DFT results

When a (10$\bar{1}$1)-oriented surface of Nd$_{2}$O$_{2}$S (neodymium oxysulfide) (P$\bar{3}$m1) (6.0 Å slab) is calculated with PBEsol, the E$_{vac}$ − E$_{VBM}$ is 1.75 eV. We ran PET-OMAD-S (machine-learned potential) on Nb$_{3}$Te (Pm$\bar{3}$n) and found that its ΔE$_{f}$ is -0.23 eV atom⁻¹. When a substitutional cadmium impurity at the copper site (Cd$_{Cu}$) in PdCuSn$_{4}$ (Fmmm) (1 out of 4) is calculated with BLYP, the density of states within about 0.4 eV of the Fermi energy is 0.411 states/eV per atom. When KNaCdSnS4 (I-4) is calculated with PBEsol, the volume is 26.3 Å³ per atom. When a (100)-oriented surface of TiVAs (P4/nmm) (10.6 Å slab) is calculated with PBEsol, the density of states within about 0.2 eV of the Fermi energy is 0.861 states/eV per atom. When a neutral vacancy on the rhodium sublattice (V$_{Rh}$) in Rh$_{4}$Zn$_{2}$SnSi (P4/mmm) (calculated in a cell of 32 atoms) is calculated with r²SCAN+SOC, the density of states within about 0.4 eV of the Fermi energy is 0.316 states/eV per atom. When the (10-10) surface of ScZr3Ru4 (R-3m) (5.3 Å film) is calculated with PBEsol, the γ$_{surf}$ is 2.48 J m⁻². When a substitutional nickel impurity at the arsenic site (Ni$_{As}$) (8-fold site) in NbAs$_{2}$ (niobium diarsenide) (C2/m) (1 out of 24) is calculated with MACE-MPA-0 (machine-learned potential), the substitution energy is 2.24 eV. When FeCo2Pt5Ni2 (P4/mmm) is calculated with BEEF-vdW, the magnetization M is 0.98 Bohr magnetons per atom. We ran r2SCAN on Eu2H3Br (P-3m1) and found that its largest on-site spin moment is 6.568 Bohr magnetons. We ran r²SCAN+D3(BJ) on a nanosheet of VSe$_{2}$ (vanadium diselenide) (R3m) (1 ML) and found that its cleavage energy is 0.44 J m⁻². We ran PET-OMat-S (machine-learned potential) on a (001)-oriented surface of ZrCo$_{4}$Ge$_{6}$ (I$\bar{4}$2m) (12.8 Å slab) and found that its γ$_{surf}$ is 1.16 J m⁻². When a neutral In vacancy (site 2 of 2) in Ti12PtIn3 (P4/mmm) (32-atom cell) is calculated with r2SCAN, the average outward displacement of the defect's nearest neighbors is -0.044 Å and the largest atomic shift in the host crystal is 0.103 Å. When a (110)-oriented surface of Fe$_{5}$GaAl$_{4}$ (P4/mmm) (4.0 Å slab) is calculated with r2SCAN (remark: doubtful: the reference from which the result counts may be unsound), the γ$_{surf}$ is 1.20 J m⁻². Experimentally, ZrS2 (P-3m1) has an ionisation energy of 6.9 eV (single crystal, (001) face, photoemission threshold). We ran PBEsol on the (001) surface of ZrS2 (Fd-3m) (7.7 Å film) and found that its E$_{vac}$ − E$_{VBM}$ is 5.74 eV. When the (100) surface of MgAg2Cu (I4/mmm) (6.0 Å film) is calculated with PBEsol, the WF is 4.23 eV. When CuCdHgAlS4 (I-4) is calculated with PBEsol, the volume is 21.3 Å³ per atom. We ran MACE-MPA-0 (machine-learned potential) on Co2Ag5Al (P4mm) and found that its arithmetic mean of the Voigt and Reuss shear moduli is 40.08 GPa, its E$_{Hill}$ is 106.3 GPa, its max. Γ phonon freq. (computed cell) is 262.4 cm⁻¹, its polycrystalline Poisson's ratio ν (Hill average) is 0.326, its aggregate compressional wave velocity V$_{P}$ is 4.134 km/s and its aggregate shear-wave velocity V$_{S}$ is 2.100 km/s. When the (110) surface of MnAu2Zn (Fm-3m) (8.9 Å film) is calculated with HSE06, the magnetization M is 1.18 Bohr magnetons per atom. When InGa$_{2}$BP$_{4}$ (Pm) is calculated with PET-OMAD-S (machine-learned potential), the bulk modulus K is 86 GPa. When the (110) surface of YPdAuIn (F-43m) (7.2 Å film) is calculated with r²SCAN+SOC (remark: doubtful: it includes the strain energy of another functional's geometry), the γ$_{surf}$ is 1.03 J m⁻². We ran PET-OMAD-S (machine-learned potential) on a neutral vacancy on the magnesium sublattice (V$_{Mg}$) (next to 6 Mg and 4 Rh) in CaMg$_{8}$Rh$_{4}$ (C2/m) (26-atom supercell, referenced to the pure elements) and found that its E$_{f}$ is 1.70 eV. When a substitutional iodine impurity at the tellurium site (I$_{Te}$) in AgHg$_{2}$InTe$_{4}$ (I$\bar{4}$2m) (1 out of 16) is calculated with r²SCAN+D3(BJ), the calculated energy gap between occupied and unoccupied states is 0.000 eV. When a neutral aluminum-on-gallium antisite defect (Al$_{Ga}$) (next to 3 N) in GaAlNAs (Cm) (36-atom supercell, referenced to the pure elements) is calculated with HSE06 (remark: doubtful: it includes the strain energy of another functional's geometry), the E$_{f}$ is -1.25 eV.